Calculated properties

crystal  symmetry  system  measured  functional  result
rhombohedral UCe3Tl3S8  R-3m, No. 166  -  -  r²SCAN+rVV10  formation energy from the elements -1.68 eV atom⁻¹
monoclinic LiCsCl2  C2/c, No. 15  -  -  r²SCAN+rVV10  electron effective mass m_e* along the b direction 0.40 mₑ; electron effective mass at 20° from the normal to the bc plane 0.45 mₑ; effective mass m_n* for electrons 14° away from [10−1] 0.49 mₑ
orthorhombic AlNaB14  Imma, No. 74  -  -  r²SCAN + spin-orbit coupling  spin-orbit-induced spin splitting in the valence band 0.00 meV; k-linear spin-splitting coefficient of the valence band 0.00 eV Å; spin-orbit-induced spin splitting in the conduction band 0.00 meV; conduction-band spin-splitting constant α 0.00 eV Å
triclinic TaP4S6Cl5  P-1, No. 2  -  -  r²SCAN+rVV10  density of states effective mass for electrons 6.3 mₑ; effective density of states for electrons at T = 300 K 4e+20 cm⁻³; energy distance from the lowest conduction band to the next 0.01 eV; m_h 8.0 mₑ; valence-band density-of-states effective mass 7.3 mₑ; N_v at 300 K 5e+20 cm⁻³
tetragonal HfBaSeS2  P4/mmm, No. 123  -  -  r²SCAN+rVV10  number of electrons in occupied 5p states per Ba atom 6.0; band center ε_5p − E_VBM of occupied Ba states -13.06 eV; number of electrons in occupied 5d states per Hf atom 2.8; number of electrons in occupied 4p states per Se atom 4.9; band center ε_4p − E_VBM of occupied Se states -2.38 eV; number of electrons in occupied 3p states per S atom 4.9
monoclinic ZnCu2TeO6  C2/c, No. 15  -  -  DFT (r2SCAN)  energy separation to the next valence band of the same spin 0.00 eV
monoclinic C18H17N3O  P21, No. 4  -  -  r²SCAN+rVV10  splitting of the top two valence bands 0.00 eV
triclinic Sc(OH)Br2·5H2O  P-1, No. 2  -  volume = 11.71 Å³/atom (293 K, diffraction)  r²SCAN+rVV10  average volume per atom 11.2 Å³ per atom
orthorhombic Cm(CN2)F  Cmcm, No. 63  -  -  DFT (r2SCAN)  formation energy from the elements -1.74 eV atom⁻¹
triclinic SrMnP2O8  P-1, No. 2  -  -  r²SCAN+U shifted to the HSE06 gap  calculated energy difference ΔE (absorption onset minus band gap) 0.24 eV; absorption threshold for vertical transitions at α = 10 μm⁻¹ 3.14 eV; absorption coefficient at 589 nm from direct transitions 0.00 per μm; ideal solar cell efficiency for a 0.5 μm thick absorber with direct absorption only 14.9 %
orthorhombic Sn2ScCuSe5  Cmc21, No. 36  -  -  r²SCAN+rVV10  Drude plasma energy ħΩ_p 2.16 eV; v_F,rms 2.99 ×10⁵ m/s; resistivity–mean free path product (ρλ) 34.1 ×10⁻¹⁶ Ω m²; ω_p,min 1.16 eV; largest intraband plasma frequency 3.32 eV; ρλ along the most favorable axis 15.5 ×10⁻¹⁶ Ω m²
cubic Pu3CaTl4O12  Im-3m, No. 229  -  -  r²SCAN+U  average volume per atom 15.9 Å³ per atom
Mn3CrO6  R-3  -  -  r²SCAN+U  depth of the opposite-spin VBM below the overall VBM 1.57 eV; E_CBM(opposite spin) − E_CBM 1.87 eV
cubic SnGaPt  F-43m, No. 216  119Sn Mössbauer spectrum  -  DFT (r2SCAN)  chemical isomer shift of tin relative to SnO2 or CaSnO3 1.80 mm/s; Mössbauer quadrupole splitting of tin 0.00 mm/s
KTl2CrF6  Fm-3m  -  -  r²SCAN+U  calculated E_g 3.31 eV
orthorhombic AgIrLa2Ge4  Amm2, No. 38  -  -  DFT (r2SCAN)  volume-specific absorption cross-section σ_abs/V of a small sphere in H₂O (400–700 nm) 16 μm²/μm³; volume-specific absorption cross-section σ_abs/V of a small sphere in H₂O (700–1350 nm) 5.8 μm²/μm³
monoclinic C17H16N4  Pc, No. 7  -  -  r²SCAN+rVV10  elastic stiffness C44 9.4 GPa; elastic stiffness C55 5.5 GPa; elastic stiffness C66 3.4 GPa; elastic stiffness C15 -1.0 GPa; elastic stiffness C25 0.9 GPa; elastic stiffness C35 1.8 GPa
YBiOS2  P4/nmm  -  -  r²SCAN+rVV10  mean net atomic charge of Y from Bader analysis 2.19 e; mean net atomic charge of Bi from Bader analysis 1.33 e; mean net atomic charge of O from Bader analysis -1.41 e; mean net atomic charge of S from Bader analysis -1.06 e
hexagonal PdSc6Ge2  P-62m, No. 189  -  -  DFT (r2SCAN)  number of electrons in occupied 3d states per Sc atom 1.8; DOS-weighted average of E − E_F over occupied Sc 3d states -1.45 eV; number of electrons in occupied 4d states per Pd atom 9.2; DOS-weighted average of E − E_F over occupied Pd 4d states -3.82 eV; number of electrons in occupied 4s states per Ge atom 1.5; DOS-weighted average of E − E_F over occupied Ge 4s states -8.48 eV
Mg2MnPuO6  R3  -  -  r²SCAN+U  formation energy from the elements -2.76 eV atom⁻¹
monoclinic Y2OS2  P21/c, No. 14  -  -  DFT (r2SCAN)  valence-band hole effective mass at an angle of 11° to c 0.55 mₑ; m_h at 11° to the (100) plane normal 2.8 mₑ; hole mass along the b-axis 2.9 mₑ
hexagonal Ga6YCa2  P6/mmm, No. 191  -  -  DFT (r2SCAN)  number of electrons in occupied 4d states per Y atom 1.9; DOS-weighted average of E − E_F over occupied Y 4d states -1.93 eV; number of electrons in occupied 4s states per Ga atom 1.0; DOS-weighted average of E − E_F over occupied Ga 4s states -6.92 eV; number of electrons in occupied 4p states per Ga atom 2.6; DOS-weighted average of E − E_F over occupied Ga 4p states -2.54 eV
tetragonal ZnTa4Si  I422, No. 97  -  -  DFT (r2SCAN)  imaginary part of the dielectric constant due to interband transitions at 0.5 eV 43; imaginary part of the dielectric constant due to interband transitions at 0.75 eV 30; imaginary part of the dielectric constant due to interband transitions at 1 eV 28; imaginary part of the dielectric constant due to interband transitions at 1.25 eV 25; imaginary part of the dielectric constant due to interband transitions at 1.5 eV 24; imaginary part of the dielectric constant due to interband transitions at 2 eV 22
monoclinic SnZrSr2O6  P21/c, No. 14  119Sn Mössbauer spectrum  -  DFT (r2SCAN)  chemical isomer shift of tin relative to SnO2 or CaSnO3 0.05 mm/s; Mössbauer quadrupole splitting of tin -0.07 mm/s; principal EFG component V_zz at the Sn site 0.77 ×10²¹ V/m²; electric field gradient asymmetry η at the tin nucleus 0.39
cubic GdKFr2I6  Fm-3m, No. 225  -  -  r²SCAN+rVV10  mean net atomic charge of Fr from Bader analysis 0.88 e; mean net atomic charge of K from Bader analysis 0.80 e; mean net atomic charge of Gd from Bader analysis 1.88 e; mean net atomic charge of I from Bader analysis -0.74 e
tetragonal AlCoCuSe4  P4122, No. 91  -  -  DFT (r2SCAN)  bulk modulus B 88 GPa
orthorhombic SnK2O2  P212121, No. 19  -  -  DFT (r2SCAN)  calculated smallest direct gap including spin–orbit coupling (SOC) 2.67 eV
tetragonal MoHf2Sb  P4/mmm, No. 123  121Sb Mössbauer spectrum  -  DFT (r2SCAN)  Sb Mössbauer isomer shift with respect to InSb 2.27 mm/s; eQV_zz(Sb) -5.08 mm/s; principal EFG component V_zz at the Sb site 11.6 ×10²¹ V/m²; electric field gradient asymmetry η at the antimony nucleus 0.00
triclinic LiCl2  P-1, No. 2  -  -  hybrid DFT (HSE06)  calculated smallest direct gap 4.38 eV; calculated E_g^SOC 4.15 eV
orthorhombic Al3AuBa2  Fmmm, No. 69  -  -  DFT (r2SCAN)  calculated E_g^SOC 0.00 eV
orthorhombic IrRu3O8  Immm, No. 71  193Ir Mössbauer spectrum  -  DFT (r2SCAN)  isomer shift at Ir nuclei with respect to a metallic Ir absorber -0.70 mm/s
HfNiZn2  Cmcm  -  -  DFT (r2SCAN)  unscreened intraband plasma energy 4.39 eV; minimum Drude plasma frequency over polarization directions 4.19 eV; energy of the lowest plasmon mode 15.48 eV; localised surface plasmon Q factor (−ε_1/ε_2) for 633 nm light 0.05; solar absorptance of an opaque sample 40 %; VLT (10 nm film) 22 %